## splitting of a free CHF2Cl molecule into neutral CHF2 and Cl fragments
B2GP-PLYP-D3(BJ)//ωB97X-D3(BJ) results
remark: not checked against measurements
bond dissociation energy at 0 K: 3.53 eV

## the gas-phase dissociative ionization e⁻ + SeBr4 → SeBr3 + Br⁺ + 2 e⁻
B2GP-PLYP-D3(BJ)//ωB97X-D3(BJ) results
remark: not checked against measurements
thermodynamic threshold (T = 0 K): 12.91 eV

## wurtzite GaN alloyed with Ca and Zr at 8.33% and 8.33% of the cation sites, respectively, (0001) growth plane, -2% biaxial strain, disorder represented by a single quasi-random Ga40Ca4Zr4N48 supercell
DFT (PBEsol) results
remark: not checked against measurements
kt^2: 1.4 %

## reaction TiCp2* → Ti(cyclo[CCHCHCHCH])(Cp)* + H* on N/Ti-terminated TiN(100)
harmonic transition-state theory on rev-vdW-DF2 results
remark: this method missed its lab check on barriers
log₁₀ of the forward rate constant kf (s⁻¹) at 200 °C: 6.3
log₁₀ of the forward rate constant kf (s⁻¹) at 300 °C: 7.5
log₁₀ of the forward rate constant kf (s⁻¹) at 400 °C: 8.3
lg(k_rev/s⁻¹) at 300 °C, site-normalised, unit coverages: 9.3

## amorphous Zr2Al2O7, reaction Al-O + H2O → Al-OH + H-O of one molecule with one Al-O bond, at one 1.82 Å bond picked as typical, with the attacked Al bonded to 5 O, and the leaving O to 1 Al and 2 Zr at angles of 108° and 136° to the bond
PBE0-D3(BJ) on r2SCAN+rVV10 geometries results
remark: a learned potential made the glass
calculated gamma-point energy gap of the simulation cell before exposure to the molecule: 6.20 eV
calculated zone-centre energy gap of the cell before the neighbouring molecule reacts: 6.26 eV

## Ir (Fm-3m, no. 225), substrate-free layer, 4.04 nm thick, parallel to the (100) plane, 21 ML thick
r2SCAN meta-GGA results
remark: not checked against measurements
excess energy with respect to bulk at 0 K: 0.138 eV per atom
energy relative to bulk, normalised to the nominal surface area (T = 0 K): 3.12 J/m2

## one O-for-Al substitution 2.9 Å deep in NiAl(100) with Al termination, O moves off-site on relaxation
rev-vdW-DF2 results
remark: this method missed its lab check on pure metals; the clean slab may be magnetic; run without spin, though it may be magnetic; metastable, as a structure with a displaced host atom lies lower
substitution energy ΔE_sub (O reservoir: H2O gas minus H2, Al reservoir: solid Al): 2.14 eV

## EtSH adsorbed on bare anatase TiO2(101), undissociated, 0.86 molecules/nm²
RPBE-D3//r2SCAN+rVV10 results
remark: not checked against measurements
adsorption energy, negative when adsorption is favourable: -0.89 eV

## isolated neutral H–Si atom pair, head-on approach along the lowest potential curve found, at the stated c.m. energy
scalar-relativistic CCSD(T) results
remark: not checked against measurements
turning-point distance for a collision energy of 1 eV: 1.031 Å
turning-point distance for a collision energy of 3 eV: 0.963 Å
turning-point distance for a collision energy of 10 eV: 0.821 Å
turning-point distance for a collision energy of 30 eV: 0.629 Å
turning-point distance for a collision energy of 100 eV: 0.3839 Å
turning-point distance for a collision energy of 300 eV: 0.2196 Å

## amorphous SiO2 with 4.1 OH/nm², reaction O-H* + HfCl4 → O-HfCl3* + HCl at a full inhibitor layer of tris(dimethylamino)(methyl)silane (bound by SiMe(NMe2)3 + H* → SiC5H15N2* + C2H7N; 1.4 per nm²), less one molecule per cell,, surface cell area 1.45 nm², p = 10 Pa
transition-state theory on r2SCAN+rVV10 results
remark: not checked against measurements; one patch of a glass that a learned potential made; the slab has a lower form; with estimated vibrations
log10 of the rate coefficient for desorption of the gaseous product in s⁻¹ at 250 °C: 11.4
log10 of the reactive sticking coefficient at 250 °C: 0.0

## amorphous In-Ga-Zn oxide (In:Ga:Zn = 4:1:1), Ga atom (bonded to 5 O; 3.42 Å from the defect) at an O vacancy (charge +2; the missing O was bonded to 2 In and 2 Ga; nearest metals Ga at 2.2 Å, In at 2.3 Å, In at 2.5 Å, Ga at 2.8 Å and Zn at 3.3 Å)
LAK on r2SCAN geometries results
remark: such values missed their lab check; a learned potential made the glass; includes a lasting rearrangement of the glass; the sign means little, as η is near 1
gallium-71 quadrupolar coupling C_Q: 17.1 MHz

## SiFN(CH3)2* → N(CH3)2* + SiF* on Co/Si-terminated CoSi(100)
optB88-vdW//rev-vdW-DF2 results
remark: not checked against measurements
ΔE of reaction with adsorbates at infinite separation: 0.34 eV

## the aqueous oxidation of the Si-Ge bond of Si(GeH3)3-GeH3 (a cluster model of SiGe) by HO2⁻, 3 further explicit waters, etchant at 1 mol/L, multistep oxidation
ωB97M-V/C-PCM//B3LYP-D4 results
remark: this method missed its lab check; the change with temperature is unreliable; ωB97M-V's barriers for Ge and SiGe are far above those from measured etch rates
log10 of the Eyring rate constant per bond (s⁻¹) at 80 °C and 1 M etchant: 1.9

## rutile TiO2 with 2 Al for Ti and 2 F for O in 8 formula units, lowest arrangement found, stress-free, space group Cm, the ideal rutile cell's axes a ≤ b
DFT (PBEsol) results
remark: not checked against measurements; undoped rutile TiO2 comes out much too soft; includes local shifts around the defects
mean polar displacement Δ_Ti along a: 0.004 Å
avg. Ti polar shift ∥ b: 0.004 Å
average polar shift of Ti in the c direction: 0.041 Å
ionic polarization P_ion (nominal charges): 5.7 μC cm⁻²

## bare Ru(0001), reaction [C3H8N]* + Hf(NMe2)4 → NMe2* + [C3H8N]Hf(NMe2)3* (Hf(NMe2)4 = tetrakis(dimethylamido)hafnium) at a full inhibitor layer of trimethylamine (bound by NMe3 → C3H8N* + ½ H2; 3.2 per nm²), less one molecule per cell,, 1.57 nm² cell, gas at 10 Pa
transition-state theory on rev-vdW-DF2//r2SCAN+rVV10 results
remark: not checked against measurements; from a constrained structure, not a true saddle; the product can fall back, so it assumes a further step that takes 1 s; with estimated vibrations
log10 of the net rate per site in s⁻¹ at 150 °C, ignoring competing reactions: -17.3
log10 of the net rate per site in s⁻¹ at 250 °C, ignoring competing reactions: -17.8
log10 of the net rate per site in s⁻¹ at 350 °C, ignoring competing reactions: -18.1

## a-InGaZnO4 (cooling rate 270 K/ps), O atom (bonded to 1 In and 2 Ga; 3.91 Å from the defect) at interstitial H (charge +1; as a hydroxyl; nearest metals Ga at 2.5 Å, In at 2.7 Å, Zn at 3.0 Å, In at 3.2 Å and Ga at 3.6 Å)
r2SCAN meta-GGA results
remark: not checked against measurements; a learned potential made the glass; without the cell's charged background, about 0.2 eV higher per unit of positive charge; with the core hole its sign may differ
initial-state contribution to the O 1s binding energy shift from the average over O atoms in the defect-free film: 0.22 eV
initial-state ΔBE(O 1s) vs. the same atom without the defect: 0.01 eV

## gas-phase dissociation BH(OiPr) → B(OiPr) + H
ωB97M-V//ωB97X-D3(BJ) results
remark: not checked against measurements
bond dissociation energy at 0 K: 2.23 eV

## the aqueous equilibrium [Zn(C3H4N2)(H2O)5]²⁺ + C3H4N2 ⇌ [Zn(C3H4N2)2(H2O)4]²⁺ + H2O, ligand, in any protonation state: pyrazole
PBE0-D3(BJ)/SMD//B3LYP-D4 with no outer waters results
remark: the same calculation in ωB97M-V/SMD missed its lab check; the method's mean absolute error on like measurements is 8.8 log units
decadic logarithm of the complexation constant at 25 °C: 1.9

## FeSi-type PdGa, r2SCAN lattice parameters and atomic positions
r2SCAN meta-GGA results
ρ₀ × λ, isotropic constant electron mean free path: 16.1 ×10⁻¹⁶ Ω m²

## the gas-phase dissociative electron attachment e⁻ + Mo(CO)6 → Mo(CO)5⁻ + CO
PBE0-D3(BJ)//ωB97X-D3(BJ) results
remark: not checked against measurements
thermodynamic threshold (T = 0 K): -0.27 eV

## gas-phase DEA reaction PbI3 + e⁻ → PbI2 + I⁻
ωB97M-V//ωB97X-D3(BJ) results
remark: not checked against measurements
thermodynamic threshold (T = 0 K): -2.42 eV

## CH3NC(ads) on Mo(110)
rev-vdW-DF2 results
remark: this method missed its lab check
formation energy relative to CH4(g), NH3(g) and H2(g): 1.13 eV

## Cu (Fm-3m, no. 225), cleavage fracture along a (111) sheet of He_i defects, 4.52 He atoms/nm² (1 per 4 primitive surface cells), charge-neutral supercell, cleaved between atomic layers 2.06 Å apart
r2SCAN meta-GGA results
remark: not checked against measurements; the guests' form in the crystal is probably only metastable
change in unrelaxed cleavage energy per He atom with respect to the pristine crystal: -2.35 eV
maximum traction under rigid separation: 8.49 GPa
relative change in peak traction with respect to the pure crystal: -61.9 %

## monoclinic ZrO2
HSE06 (as a correction to r2SCAN forces) results
lattice constant a: 5.124 Å
lattice parameter b: 5.233 Å
unit-cell edge length c: 5.260 Å
β: 99.024 deg
measured: a = 5.148, b = 5.203, c = 5.316 Å (on the paper's own axes)